DFT results

| formula | symmetry | case | functional | remark | result | experiment |
|---|---|---|---|---|---|---|
| ordered NbRh$_2$Zn$_{0.5}$Hg$_{0.5}$ | Cmmm | - | MS1 | - | DOS within ~0.4 eV of E$_F$ 0.383 states/eV per atom | - |
| Sn$_3$In$_3$Sr$_2$BaH$_3$ | R3 | - | rSCAN | - | calculated electronic band gap 0.68 eV | - |
| zinc sulfide ZnS | P6$_3$mc | under 10 GPa pressure | DFT-r2SCAN | - | volume 17.7 A^3/atom | ZnS (8-layer polytype, P63mc) at ambient pressure: volume 19.71 Å³/atom (diffraction) |
| titanium indium nitride Ti$_6$In$_2$N | Fm$\bar{3}$m | - | DFT-r2SCAN | - | ΔH$_f$ -0.62 eV atom⁻¹ | - |
| Pb2SnSTe2 | P-3m1 | - | SCAN | - | electron band mass 0.14 m_0 | - |
| ordered Mg$_{0.25}$Cd$_{0.75}$S$_{0.5}$Se$_{0.5}$ | Pm | - | DFT-r2SCAN | - | hole effective mass m$_h$* harmonically averaged over directions 0.407 m_0 | - |
| Cu$_2$Rb$_2$OSe | Amm2 | - | DFT-r2SCAN | doubtful | hole effective mass m$_h$* harmonically averaged over directions 0.621 m_0 | - |
| FeN2 | Pnnm | - | DFT-r2SCAN | doubtful: it relaxed to a cell whose proportions differ from the given one's by over 8% | magnetic moment per atom 0.59 μB per atom | - |
| gallium telluride Ga$_2$Te$_3$ | I4$_1$md | at the lattice parameters of In$_2$Te$_3$ | DFT-r2SCAN | - | calculated minimum direct band gap 1.230 eV | - |
| ordered Cd$_{0.5}$Hg$_{0.5}$S | P3m1 | under biaxial strain of +2.4% in the (0001) plane, other dimensions fixed | Stillinger-Weber (force field) | - | strain energy 13.29 meV/atom; half-trace of the in-plane stress tensor (compression negative) 3.406 GPa | - |
| BaSr2Zn3O6 | C2 | - | DFT-PBEsol | - | low-frequency dielectric constant 13.0 | - |
| NaCaAt3 | P63/mmc | at 3 GPa | DFT-r2SCAN | without LO-TO splitting | highest optical phonon frequency at Γ 274 cm-1 | - |